DFT results

r²SCAN+rVV10 predicts that AcMgTe in I4/mmm has a volume of 33.5 Å³/atom. r²SCAN+rVV10 gives spinel Er2CdS4 a volume of 24.5 Å³/atom. As measured, it has a volume of 24.42 Å³/atom (diffraction). DFT-PBEsol gives InTaSe2 in P-6m2 a volume of 23.0 Å³/atom. DFT-HSE06 predicts that wolframite-type ScTaO4 in P2/c has a volume of 11.6 Å³/atom. DFT-r2SCAN predicts that Sc3CS2 in Immm has a volume of 16.1 Å³/atom. DFT-r2SCAN predicts that Ti2Ta2C3 in C2/m has a volume of 12.0 Å³/atom. DFT-r2SCAN predicts that double perovskite Ca2FeReO6 has a volume of 11.4 Å³/atom. DFT-HSE06 predicts that CaZn2P2 in P-3m1 has a volume of 19.3 Å³/atom. In experiments on it, the volume is 19.31 Å³/atom (diffraction). r²SCAN+rVV10 gives AuGa3(NO2)4(NO3)16 in C2 a volume of 12.1 Å³/atom. r²SCANh gives ZnGa2GeN4 in I-42m a volume of 11.3 Å³/atom. HSEsol gives Mg7Cd8BeTe8Se8 in P1 a volume of 29.2 Å³/atom. DFT-r2SCAN predicts that V5Te8 in C2/m has a volume of 25.4 Å³/atom.